When TlCu3S2 (P-3m1) (on the lattice of KCu3S2) is calculated with DSH, the theoretical band gap is 2.41 eV. We ran DFT-PBEsol on ScIn2AlN4 (R3m, #160) and found that its theoretical band gap is 1.55 eV. We ran HSE12 on PbCu2O3 (Cmmm, #65) and found that its theoretical band gap is 0.00 eV. We ran DFT-HSE06 on δ-AuSn (P63/mmc, #194) (+1% uniaxial strain along [0001]) and found that its theoretical band gap is 0.00 eV. As measured, unstrained AuSn (B8_1, P63/mmc) has a band gap of 0 eV (a metal, no gap). When HfZrVN3 (P63mc) is calculated with DFT-HSE06, the theoretical band gap is 0.00 eV. When CSn3 (P3m1, #156) is calculated with HISS, the theoretical band gap is 0.00 eV. When N2S3O (Cc, #9) is calculated with rev-vdW-DF2, the theoretical band gap is 2.19 eV. When MgGeN2 (I-42d, #122) (at 9 GPa) is calculated with GLLB-SC, the theoretical band gap is 4.97 eV. When MgGeN2 (Pna21) is measured, the band gap is 4.28 eV (film, optical transmittance). We ran WC on YZn3 (Pm-3m, #221) and found that its theoretical band gap is 0.00 eV. We ran HISS+SOC on As4Se5 (P21/m, #11) (on the lattice of As4S5) and found that its theoretical band gap is 1.45 eV. When red ZnP2 (+2% biaxial strain in the (001) plane) is calculated with DFT-HSE06, the theoretical band gap is 2.12 eV. Measurements on unstrained ZnP2 (P41212) find a band gap of 2.14 eV (300 K, indirect absorption edge). We ran HSE03 on MgMnCo2 (P4/mmm, #123) (-2.25% biaxial strain in the (001) plane) (remark: doubtful: it relaxed to a cell whose proportions differ from the given one's by over 8%) and found that its theoretical band gap is 0.00 eV.